K2LaP2S7 (P21/c): theory against experiment

Volume
- calculated, r2SCAN+rVV10: 25.46 Å³/atom
- lab: 25.58 Å³/atom (169 K, diffraction)